DFT results

Q: What does PBEsol on HSE06 bands + SOC give for GeSi3C3Sn in Cm (-0.5% biaxial strain in the (010) plane)?
A: The isotropic average of the electron mobility at room temperature is 2030 cm²/Vs, the mean mobility of electrons parallel to the strained plane at room temperature is 2172 cm²/Vs, the μ$_{n}$ (300 K, normal to strain plane) is 1746 cm²/Vs, the direction-averaged hole drift mobility at room temperature is 545.7 cm²/Vs and the μ$_{p}$ (∥ strained plane, avg., 300 K) is 790.9 cm²/Vs.

Task: estimate the DFT-HSE06 result for Rb$_{4}$SiCN$_{4}$ in C2/m, #12 (lattice fixed to that of K$_{4}$SiCN$_{4}$).
Answer: computed min. direct gap 2.640 eV

Q: What does PET-OMat-S (machine-learned potential) give for ZrTiW in Imma, #74?
A: The formation energy is -0.01 eV/atom.

Q: What does DD-r2SCANH give for HgZnS$_{2}$ in Pna2$_{1}$, #33 (biaxially strained by +2% in the (001) plane)?
A: The computed band-gap energy is 1.93 eV.

Q: What does DFT-PBEsol give for Sc$_{2}$HfZrTi$_{4}$Sb$_{4}$ in Amm2, #38?
A: The compression modulus is 114 GPa.

Q: What does DFT-HSE06 give for RuNi7 in Fm-3m?
A: The total magnetic moment per atom is 1.10 μB per atom.

Q: What does DFT-HSE06 give for In$_{2}$Ga$_{3}$N$_{5}$ in I$\bar{4}$m2, #119 (under 2 GPa pressure)?
A: The computed band-gap energy is 1.61 eV.
In experiments on In2Ga3N5 (alloy, P63mc), the band gap is 2.05 eV (film, optical transmission).

Task: estimate the DFT-PBEsol result for RuPt$_{7}$ in Fm$\bar{3}$m, #225.
Answer: Hill-averaged Poisson ratio 0.360, isotropic aggregate V$_{P}$ 4.502 km/s, transverse elastic wave velocity in the polycrystal 2.108 km/s and elastic-constant Debye temperature T$_{D}$ 287.6 K

Task: estimate the rSCAN result for Ga$_{5}$AlP$_{2}$Sb$_{4}$ in P3m1, #156 (remark: doubtful: it includes the strain energy of another functional's geometry).
Answer: formation energy -0.26 eV/atom

Task: estimate the PBEsol+DMFT result for Fe$_{2}$Pd$_{2}$Al in R$\bar{3}$m, #166.
Answer: computed band-gap energy 0.00 eV

Q: What does DFT-PBEsol give for MnInSn in Pmmm?
A: The formation energy is 0.12 eV/atom.

Q: What does DFT-PBEsol give for KGeH3 in P21/m?
A: The compression modulus is 13 GPa.

Q: What does DFT-r2SCAN give for FeGeF6 in R-3 (remark: doubtful: the run may have ended in a false, metastable or unconverged electronic or spin state; without LO-TO splitting)?
A: The highest phonon wavenumber at q = 0 (without LO–TO splitting) is 636 cm⁻¹.

Q: What does DFT-r2SCAN give for Ca$_{2}$NiCu in Amm2, #38?
A: The mean atomic volume is 22.5 Å3/atom.

Task: estimate the BEEF-vdW result for TaRu$_{3}$Al$_{2}$ in Cmmm, #65.
Answer: computed band-gap energy 0.00 eV

Task: estimate the DFT-r2SCAN result for WVRh$_{6}$ in P$\bar{6}$m2, #187.
Answer: DOS within ~0.2 eV of E$_{F}$ 0.628 states/eV per atom

Task: estimate the DFT-HSE06 result for NaLi$_{2}$BiCl$_{6}$ in R3, #146 (lattice fixed to that of NaLi$_{2}$BiBr$_{6}$).
Answer: computed min. direct gap 5.008 eV

Q: What does SevenNet-l3i5 (machine-learned potential) give for MgSb$_{2}$O$_{6}$ in C2/m, #12?
A: The Voigt–Reuss–Hill shear modulus is 40.37 GPa, the VRH-averaged elastic modulus E is 106.1 GPa, the Hill-averaged Poisson ratio is 0.314, the isotropic aggregate V$_{P}$ is 5.346 km/s, the transverse elastic wave velocity in the polycrystal is 2.784 km/s and the elastic-constant Debye temperature T$_{D}$ is 395.6 K.

Task: estimate the r2SCAN+rVV10 result for In$_{2}$O in P6$_{3}$mc, #186 (lattice fixed to that of Sc$_{2}$O).
Answer: DOS within ~0.2 eV of E$_{F}$ 0.291 states/eV per atom

Task: estimate the DFT-PBEsol result for TaVIr$_{2}$ in I$\bar{4}$m2, #119.
Answer: DOS within ~0.2 eV of E$_{F}$ 0.868 states/eV per atom, Fermi velocity averaged over the Fermi surface 3.434 10⁵ m/s, Voigt–Reuss–Hill shear modulus 104.3 GPa, VRH-averaged elastic modulus E 280.2 GPa, elastic stiffness coefficient c$_{11}$ 397.6 GPa and elastic stiffness coefficient c$_{12}$ 295.8 GPa

Task: estimate the DFT-PBEsol result for YGaSi$_{2}$ in P4/mmm, #123.
Answer: elastic stiffness coefficient c$_{33}$ 124.6 GPa, elastic stiffness coefficient c$_{44}$ 52.92 GPa, Drude ħω_p (rms average over x, y and z) 7.341 eV, Drude plasma frequency for light polarized in the basal plane 7.297 eV, c-axis Drude plasma frequency 7.429 eV and direction-averaged resistivity scaling figure of merit (ρ$_{0λ}$) 9.389 10⁻¹⁶ Ω m²

Task: estimate the DFT-PBEsol result for RbNaSe in P4/nmm, #129.
Answer: static dielectric constant ε$_{0}$ 8.6

Task: estimate the DFT-r2SCAN result for CdPtSn$_{2}$O$_{6}$ in Cmmm, #65 (+0.75% uniaxial deformation along [001]).
Answer: distance from oxygen to the furthest atom in its first coordination sphere 2.352 Å and mean transverse strain ε$_{trans}$ -0.182 %

Task: estimate the PBEsol+D3 result for Au$_{2}$CuAgIn$_{8}$ in I4/mmm, #139 (remark: doubtful: it includes the strain energy of another functional's geometry).
Answer: formation energy referenced to the P4/mmm phases of AuCuIn$_{4}$ and AuAgIn$_{4}$ -1.276 meV atom⁻¹